DFT results

[hybrid DFT (HSE06)] ZrBr4 in P21/c: computed band gap = 2.54 eV
[r²SCAN+rVV10] tetragonal LiBF4 in #82: computed band gap = 9.29 eV
[rev-vdW-DF2] ZrTeSe in P3m1: computed band gap = 0.00 eV
[DD-r²SCANH with spin-orbit coupling] orthorhombic Ge3SeS2 in #62: computed band gap = 1.72 eV
[hybrid DFT (HSE06)] orthorhombic Cs2PdP2 in #63: computed band gap = 0.00 eV
[DFT (r2SCAN)] trigonal PbSO4 in #154: computed band gap = 5.16 eV
[DD-r²SCANH with spin-orbit coupling] orthorhombic Sr2CdP2 in #59: computed band gap = 1.60 eV
[hybrid DFT (HSE06)] Na2AgAuF4 in P2/m: computed band gap = 3.12 eV
[DFT (r2SCAN)] hexagonal Th3Al2Si3H in #189: computed band gap = 0.00 eV
[hybrid DFT (HSE06)] half-Heusler ScAuSn in #216: computed band gap = 0.31 eV
[DFT (r2SCAN)] trigonal MgF2 in #162: computed band gap = 8.09 eV [experiment: MgF2 (P42/mnm): band gap = 12.4 eV (reflectance)]
[DFT (PBEsol)] tetragonal NbAs in #105: computed band gap = 0.00 eV [experiment: NbAs (I41md): band gap = 0 eV (metallic, no gap)]